Calculated properties

* ReMo3S5Se3 (space group Pm): BLYP (remark: doubtful: it includes the strain energy of another functional's geometry) excess enthalpy over a mechanical mixture of Pm Mo$_{4}$S$_{5}$Se$_{3}$ and Pm Re$_{4}$S$_{5}$Se$_{3}$ 26.32 meV/atom
* TiMo$_{6}$ (space group C2/m): EAM (force field) polycrystalline shear modulus in the Voigt-Reuss-Hill approximation 108.2 GPa, VRH-averaged elastic modulus E 280.2 GPa, ν (Hill average) 0.294, polycrystalline P-wave velocity 6.316 km s⁻¹, transverse sound velocity v$_{t}$ of the polycrystalline aggregate 3.409 km s⁻¹, θ$_{D}$ from elastic constants 450.7 K
* Hf$_{6}$C$_{5}$ (space group C2/m): r2SCAN density of electronic states g(E) within roughly 0.4 eV on either side of the Fermi level 0.217 states/eV per atom
* BiSbSeTe$_{2}$, atomically thin sheet: PBEsol length of lattice vector a 4.208 Å, cell parameter along the b axis 7.303 Å, thickness d from the bottommost to the topmost atom 7.155 Å
* Pt3PdSi4 (space group Pmc21), Ga substituting for Pt (site 1 of 3), 8.33% Ga: PBEsol length of lattice vector a 3.603 Å, cell parameter along the b axis 11.91 Å, lattice parameter c 5.559 Å, avg. dopant–NN distance (10 neighbors) 2.676 Å, lattice volume change on a per-atom basis 0.653 %
* pyrite-type NiAs$_{2}$: PW91 density of electronic states g(E) within roughly 0.4 eV on either side of the Fermi level 0.307 states/eV per atom
* Cu3Au-type PtCu$_{3}$, neutral Cu-site vacancy, 32-atom cell, Cu-rich: PBEsol formation enthalpy 1.53 eV
* (010) NbSn$_{2}$ surface (space group Fddd), 5.0 Å film: LDA workfunction 4.09 eV
* Ti (space group Cmcm): PBE density of electronic states g(E) within roughly 0.4 eV on either side of the Fermi level 1.256 states/eV per atom, direction-averaged Drude plasma frequency 3.841 eV, ρ × λ (directional average) 11.55 10⁻¹⁶ Ω m² [measured: Ti (P63/mmc): plasma energy 2.52 eV (Drude fit by eye to infrared optical constants)]
* (0001) C40 NbSi$_{2}$ surface (space group P6$_{2}$22), 6.6 Å film: PBE workfunction 3.89 eV [measured: NbSi2 (P6222): work function 4.34 eV]
* rock-salt InP (space group Fm$\bar{3}$m), Cd on the In site, 1 in 16: r2SCAN (remark: doubtful) density of electronic states g(E) within roughly 0.4 eV on either side of the Fermi level 0.452 states/eV per atom
* (100) In$_{2}$AlAs$_{3}$ surface (space group I$\bar{4}$m2), 8.5 Å film: PBE0@PBE calculated direct gap E$_{g}$,dir 2.209 eV
* Al4AsSb3 (space group R3m): PBEsol hole conductivity effective mass (directional harmonic mean) 0.187 mₑ
* ordered Mg$_{0.75}$Cd$_{0.25}$F$_{2}$ (space group Pm$\bar{3}$m): CHGNet 0.3.0 (machine-learned potential) mean atomic volume 11.4 Å³/atom
* W$_{2}$ReO$_{9}$ (space group Cmmm), N on the O site (site 1 of 4), 1 in 18: PBEsol (remark: doubtful) density of electronic states g(E) within roughly 0.4 eV on either side of the Fermi level 0.085 states/eV per atom
* Mg3MnNi2 (space group Fd-3m), Zn substituting for Mn, 1 in 4: PBEsol energy of substitution -0.37 eV